DFT results

Task: estimate the HSE06 result for zinc germanium dinitride (space group #160).
Answer: computed minimum direct band gap 0.334 eV
In the lab, ZnGeN2 (Pna21) shows a band gap of 3.2 eV (powder, diffuse reflectance at room temperature).